Calculated properties

At the GGA-PBEsol level, AgPN2 (I-42d) (at 8 GPa) (remark: without LO-TO splitting) shows a highest Γ-point phonon frequency of 1098 cm^-1. At the r2SCAN meta-GGA level, YSH (P-6m2) shows a calculated electronic band gap of 2.2 eV. Measurements on CdSnO3 (R-3) find a = 5.453, c = 14.96 Å. Measurements on CdSnO3 (perovskite type, Pnma) find a density of 7.615 g/cm³ (X-ray cell volume). According to r2SCAN meta-GGA, ilmenite-type CdSnO3 has a lattice parameter a of 5.476 Å, a length of lattice vector c of 15.02 Å, a crystal density of 7.129 g/cm³, a mean nearest-neighbour (NN) spacing of 2.087 Å, a shortest bond length from Sn to its first coordination sphere of 2.051 Å and a maximum distance from Sn to its first-shell neighbors of 2.113 Å. According to PET-OMAD-S (machine-learned potential), BaCaCu4Si4N2 (Cmmm) (remark: doubtful: the cell and its end members may not have kept one structure) has an energy relative to the composition-weighted average of CaCu2Si2N and BaCu2Si2N in their I4/mmm forms of 22.08 meV per atom.